Within HSE06@PBE, a 2D sheet of NbOBrI (isotropic in-plane strain of +1.5%) is found to have a calculated VBM–CBM gap of 1.89 eV. Within r2SCANh, h-scandium nitride (wurtzite-type initial configuration) is found to have a calculated VBM–CBM gap of 1.47 eV. In experiments on ScN (Fm-3m), the band gap is 0.9 eV. Within r2SCAN meta-GGA, Mn2ZnTe3 in P-3m1 is found to have a calculated VBM–CBM gap of 0.00 eV. fluorite calcium fluoride ((001) plane strained biaxially by +2.4%, remaining dimensions unchanged) was studied in HSE06@PBE, where its calculated VBM–CBM gap equals 9.14 eV. In the lab, unstrained CaF2 (Fm-3m) shows a band gap of 11.8 eV. LiCuBr2 in No. 115 ((001) plane strained biaxially by +1.5%, remaining dimensions unchanged) was studied in B3PW91, where its calculated VBM–CBM gap equals 2.96 eV. Within DFT (PBEsol), Co2NiPt in No. 139 (fixed Co2NiCu cell) is found to have a calculated VBM–CBM gap of 0.00 eV. Within r2SCAN+rVV10, BaSnS2 in No. 14 (uniaxial [010] strain of -1%) is found to have a calculated VBM–CBM gap of 2.08 eV. Experimentally, unstrained BaSnS2 (monoclinic, P21/c) has a band gap of 2.4 eV. W2Mo2S7Se in No. 156 ((0001)-plane biaxial strain: -1%) was studied in DFT (PBEsol), where its calculated VBM–CBM gap equals 0.64 eV. InTaS2Se2 in No. 6 was studied in GW (G0W0 from PBE) (remark: doubtful: the step to a band edge, which was taken from another method's bands, may not hold here), where its calculated VBM–CBM gap equals 0.45 eV. Within DFT (PBEsol), HfSn3O8 in No. 65 ((001)-plane biaxial strain: -1.5%) is found to have a calculated VBM–CBM gap of 1.71 eV. NaLiAl2O4 in No. 20 was studied in r2SCAN meta-GGA, where its calculated VBM–CBM gap equals 4.81 eV. Within HSE06@PBE, ordered Si0.5Ge2.5N4 in No. 6 ((001)-plane biaxial strain: +3%) is found to have a calculated VBM–CBM gap of 3.48 eV. YAlO3 in R-3c was studied in PBE+U, where its calculated VBM–CBM gap equals 5.05 eV. Within HSEsol, Cd2Zn2S3Se in No. 156 is found to have a calculated VBM–CBM gap of 1.53 eV. Within HSE06 hybrid DFT, YSc4GaN6 in P4mm (at 3 GPa) is found to have a calculated VBM–CBM gap of 0.96 eV. BaSrHfTiO6 in No. 216 was studied in r2SCAN meta-GGA, where its calculated VBM–CBM gap equals 2.95 eV.